Simulation summary

Within MACE-MPA-0+D3(BJ) (machine-learned potential), Mg$_4$Pb$_2$Se$_5$S (C2/m) is found to have a shear sound speed (polycrystalline) of 2.446 km/s and a Debye temperature from elastic wave velocities of 287.3 K.
Within PBEsol+DMFT, WTiC2 (Amm2) is found to have a largest local d moment surviving at long times in the paramagnet of 0.095 μB, a largest equal-time local magnetic moment of any d shell of 1.510 μB and a quasiparticle mass enhancement of 1.059.
Within PET-OMAD-S (machine-learned potential), Ba$_2$SeH$_2$ (I4/mmm) (remark: without LO-TO splitting) is found to have a top zone-centre optical mode of 837 cm⁻¹.
Within HSE06, Ba3BPO3 (P63/mmc) is found to have a calculated minimum vertical band gap of 2.520 eV.
FeCo$_3$Ni$_2$Zn$_2$N$_2$ (Fmmm) was studied in r²SCAN, where its mean interatomic distance between cobalt and its 2 nearest neighbouring atoms equals 1.864 angstrom.
the Ti-Pt compound Ti$_3$Pt$_4$ (I4/mmm) was studied in PBEsol+DMFT, where its calculated band gap equals 0.00 eV.
HgCd$_3$S$_2$Te$_2$ (P3m1) (on the lattice of HgZn3S2Te2) was studied in PBEsol, where its lowest Γ-point phonon frequency excluding acoustic modes (imaginary reported as negative) equals -32.70 cm⁻¹.
Within SevenNet-0 (machine-learned potential), MgCdZn$_2$S$_4$ (magnesium cadmium zinc sulfide) (P$\bar{4}$2m) is found to have an incompressibility of 61 GPa.
Within PET-OMat-S (machine-learned potential), zinc blende gallium mononitride (+2.25% uniaxial strain along [111]) is found to have an isotropic average of the lattice thermal conductivity tensor at 300 K of 164.3 W m-1 K-1, an in-plane (⊥ c) lattice thermal conductivity at 300 K of 168.2 W m-1 K-1, a c-axis κ$_{lat}$ at 300 K of 156.7 W m-1 K-1 and an isotopically pure lattice thermal conductivity κ$_{pure}$ at 300 K, averaged over x, y and z of 229.5 W m-1 K-1. Experiment gives GaN (P63mc) a thermal conductivity of 2 W/(cm K), or 200 W/(m K) (single crystal, 1e+18 carriers per cm³, in the basal plane, 298 K, n-type, laser flash) and a thermal conductivity of 2 W/(cm K) (single crystal, 1e+18 carriers per cm³, along c, 298 K, n-type, laser flash). Experiment gives unstrained GaN (P63mc) a thermal conductivity of 195 W/(m K) (300 K, handbook value).
the Hf-V-Au compound Hf$_2$VAu (P4/mmm) was studied in RPA@r2SCAN, where its formation energy per atom equals -0.21 eV atom⁻¹.
ordered GaAs$_{0.5}$Sb$_{0.5}$ (Cm) (+3% uniaxial strain along [100]) was studied in r2SCAN+D4, where its E(ε) − E(0) equals 8.149 meV per atom and its uniaxial stress σ (positive in tension) equals 3.400 GPa.
Within GAM, GeRu$_2$O$_6$ (P$\bar{3}$1m) is found to have a calculated band gap of 0.00 eV.
Within PBEsol, Al2S2Se (I41md) is found to have an elastic constant C$_{13}$ of 13.25 GPa, an elastic constant C$_{33}$ of 49.62 GPa, an elastic constant C$_{44}$ of 21.13 GPa, a Voigt-Reuss-Hill Poisson ratio ν$_{VRH}$ of 0.225, a v$_L$ (polycrystal) of 4.492 km/s and a shear sound speed (polycrystalline) of 2.678 km/s.
Within r²SCAN, Ca4AsSbO (I4mm) is found to have a formation energy per atom of -1.91 eV atom⁻¹.
Within PBEsol+U, TaSbV$_2$O$_{10}$ (Amm2) is found to have an orientationally averaged effective hole mass (harmonic average) of 1.804 m0.
Within PBEsol+SOC, Sc$_3$VO$_4$Br$_4$ (Fmm2) (at 6 GPa) is found to have a maximum site-projected spin moment of 1.791 μB and a maximum absolute local orbital moment of 0.031 μB.